First-principles data

## CdI2-type MgI2
PBE+D3 results
volume per atom: 33.5 Å³ per atom
experimental value: volume = 34.18 Å³/atom (150 K, diffraction)

## alpha-Al2O3
RPBE results
shear modulus (isotropic average): 139 GPa
isotropic Young's modulus: 343 GPa
isotropic Poisson's ratio: 0.238
elastic modulus C11: 429 GPa
elastic modulus C12: 142 GPa
elastic modulus C13: 97.7 GPa
experimental value: shear modulus = 150 GPa (cutting-tool ceramic), Young's modulus = 380 GPa (FP fiber), Poisson's ratio = 0.23 (α), C11 = 497.6 GPa (sapphire, single crystal), C12 = 163.6 GPa (single crystal, 300 K), C13 = 116 GPa (trigonal (rhombohedral), single crystal)

## orthorhombic EuGa2Se4 in Fddd, No. 70
rVV10 results
E_form: -0.99 eV per atom

## monoclinic CsCdInTe3 in C2/c, No. 15
r2SCAN+D4 results
volume per atom: 40.7 Å³ per atom
experimental value: volume = 39.58 Å³/atom (293 K, diffraction)

## Ti2AlN MAX phase
LAK results
E_form: -1.21 eV per atom

## tetragonal ZnMn2O4 in I41/amd, No. 141
vdW-DF3-opt2 results
calculated energy band gap: 0.75 eV
experimental value: band gap = 1.7 eV (spinel, p-type)

## alpha-Sn in Fd-3m
BLYP results
remark: without LO-TO splitting
maximum zone-center phonon frequency (no LO-TO splitting): 158 cm^-1
experimental value: Sn (diamond cubic (alpha-Sn), Fd-3m): highest zone-centre phonon = 198 cm⁻¹ (film, 300 K, Raman spectroscopy)

## sylvanite (AgAuTe4)
optB88-vdW results
calculated energy band gap: 0.00 eV
experimental value: band gap = 0 eV (metallic, no gap)

## rocksalt BaS
rev-vdW-DF2 results
elastic modulus C33: 104 GPa
elastic modulus C44: 17.9 GPa
elastic modulus C66: 17.9 GPa

## CdI2-type TiCl2
DFT (r2SCAN) results
binding energy per atom relative to free atoms: 4.21 eV per atom

## defect chalcopyrite HgGa2S4 in I-4, No. 82
HSE06+D3 results
volume per atom: 21.8 Å³ per atom
experimental value: volume = 22.21 Å³/atom (diffraction)

## HfAg in P4/nmm
r2SCANh results
volume per atom: 19.4 Å³ per atom

## orthorhombic K2CrO4 in Pnma, No. 62
r2SCAN+D4 results
calculated direct band gap: 3.34 eV

## monoclinic CaB3O3(OH)5·4H2O in P21/c, No. 14
DFT (PBE) results
shear modulus (isotropic average): 16.4 GPa
isotropic Young's modulus: 40.7 GPa
isotropic Poisson's ratio: 0.240
elastic modulus C11: 58.0 GPa
elastic modulus C12: 13.6 GPa
elastic modulus C13: 15.1 GPa

## alpha-ThSi2-type LaSi2
MS2 results
unit-cell edge length a: 4.338 Å
c-axis lattice parameter: 13.554 Å
experimental value: a = 4.31, c = 13.8 Å (β, α-ThSi2 type)

## InVO4 in Cmcm
hybrid DFT (HSE06) results
elastic modulus C33: 151 GPa
elastic modulus C44: 50.0 GPa
elastic modulus C66: 38.2 GPa

## orthorhombic KFeO2 in Pbca, No. 61
vdW-DF-cx results
remark: in its own antiferromagnetic order
net magnetic moment μ: 0.00 μB/atom

## rocksalt UO
DFT (r2SCAN) results
net magnetic moment μ: 1.07 μB/atom

## Cr2(SO4)3 in R-3
HSEsol results
calculated direct band gap: 4.86 eV

## tetragonal Tl4CdI6 in P4/mnc, No. 128
vdW-DF3-opt2 results
unit-cell edge length a: 9.125 Å
c-axis lattice parameter: 9.637 Å
experimental value: a = 9.222, c = 9.603 Å (diffraction)

## Ruddlesden-Popper Sr2TiO4 in I4/mmm, No. 139, structure relaxed at the r²SCAN level
an optimally tuned hybrid with spin-orbit coupling results
calculated energy band gap: 4.04 eV
experimental value: band gap = 3.52 eV (powder, 295 K, diffuse reflectance)

## rhombohedral BiI3
DFT (r2SCAN) results
binding energy per atom relative to free atoms: 2.05 eV per atom
experimental value: cohesive energy = 1.62 eV per atom (heats of formation)

## A15 V3Ge
vdW-DF3-opt2 results
net magnetic moment μ: 0.00 μB/atom

## livingstonite (HgSb4S8)
r2SCANh results
volume per atom: 25.9 Å³ per atom
experimental value: volume = 24.64 Å³/atom (diffraction)

## HoN in Fm-3m
revTPSS results
volume per atom: 14.3 Å³ per atom
experimental value: volume = 14.47 Å³/atom (diffraction)

## cubic VN
PBE0 results
elastic modulus C33: 646 GPa
elastic modulus C44: 155 GPa
elastic modulus C66: 155 GPa
experimental value: VN (cubic, Fm-3m): C44 = 132 GPa (epitaxial single-crystal film on MgO(001), 2.6 um thick, SAW velocity directional variation)

## trigonal Cr2N in P-31m, No. 162
PBE0 results
volume per atom: 11.0 Å³ per atom
experimental value: volume = 9.97 Å³/atom (diffraction)

## CaZn2 in Imma
r2SCAN+rVV10 results
elastic modulus C33: 76.5 GPa
elastic modulus C44: 24.9 GPa
elastic modulus C66: 18.7 GPa

## gillespite I (BaFeSi4O10)
r2SCANh results
elastic modulus C33: 96.0 GPa
elastic modulus C44: 19.5 GPa
elastic modulus C66: 47.8 GPa

## pyrite-type CoSe2
vdW-DF3-opt2 results
calculated energy band gap: 0.00 eV
experimental value: band gap = 0 eV (pyrite, a metal, no gap)

## cubic perovskite BaZrO3
optB88-vdW results
E_form: -3.62 eV per atom
experimental value: formation enthalpy = -1769 kJ/mol (cubic, 298 K)

## cubanite (CuFe2S3) in Pnma
AM05 results
remark: it relaxed far from the starting structure; in its own antiferromagnetic order
net magnetic moment μ: 0.00 μB/atom